{"compound": "tetragonal Zn2GaTe4", "space_group": "I-42m, #121", "method": "r²SCAN+rVV10", "states at the Fermi level [per eV per atom]": 0.54}
{"compound": "monoclinic Sc4GeAs2P", "space_group": "P2/m, #10", "method": "DFT (r2SCAN)", "mean interband ε2 from 800 to 2500 nm": 21}
{"compound": "orthorhombic NbV5Cr6", "space_group": "Immm, #71", "method": "DFT (r2SCAN)", "volume [Å³/atom]": 13}
{"compound": "Pd4Ag2Au3", "space_group": "C2/m", "method": "DFT (r2SCAN)", "elastic constant (C11) [GPa]": 185, "elastic constant (C12) [GPa]": 134, "elastic constant (C13) [GPa]": 136, "elastic constant (C22) [GPa]": 186, "elastic constant (C23) [GPa]": 145, "elastic constant (C33) [GPa]": 185}
{"compound": "hexagonal lanthanum", "space_group": "P6/mmm, #191", "method": "DFT (r2SCAN)", "volume [Å³/atom]": 37, "lab value": "La (Fm-3m): volume 37.30 Å³/atom (diffraction)"}
{"compound": "Cs2Sc2US6", "space_group": "C2/m", "method": "r²SCAN+rVV10", "net magnetic moment [μB/atom]": 0.2}
{"compound": "RbDyGeBr6", "space_group": "P312", "method": "hybrid DFT (HSE06)", "remark": "4f levels left out", "calculated least direct gap [eV]": 4.35}
{"compound": "monoclinic Rb2NpCl8", "space_group": "C2/m, #12", "system": "recoil-free γ-ray resonance absorption by neptunium-237", "method": "DFT (r2SCAN)", "isomer shift against NpAl2 (Np) [mm/s]": -5}
{"compound": "monoclinic KNa2GdI6", "space_group": "C2, #5", "method": "r²SCAN+rVV10", "electron density of states mass [m_e]": 27, "effective density of conduction states at 300 K [per cm³]": 3.6e+21, "distance to the next conduction band of its spin [eV]": 0.03, "distance to the conduction bottom of the other spin [eV]": 0.84, "hole mass [m_e]": 2.0, "hole density of states mass [m_e]": 2.0}
{"compound": "rhombohedral Hf2V3Fe", "space_group": "R-3m, #166", "method": "DFT (r2SCAN)", "net magnetic moment [μB/atom]": 0.1}
{"compound": "tetragonal Ni2RuZnC", "space_group": "P4/mmm, #123", "method": "DFT (r2SCAN)", "interband ε2 (0.5 eV)": 83, "interband ε2 (0.75 eV)": 34, "interband ε2 (1 eV)": 23, "interband ε2 (1.25 eV)": 39, "interband ε2 (1.5 eV)": 32, "interband ε2 (2 eV)": 24}
{"compound": "Tl2Ca2USe6", "space_group": "C2/m", "method": "r²SCAN shifted to the HSE06 gap with spin–orbit coupling", "refractive index at long wavelengths": 2.60, "electronic permittivity": 6.75, "refractive index at 589 nm": 3.01, "birefringence at long wavelengths": 0.170, "birefringence at 589 nm": 0.346, "onset of direct absorption at 1 per μm [eV]": 1.95}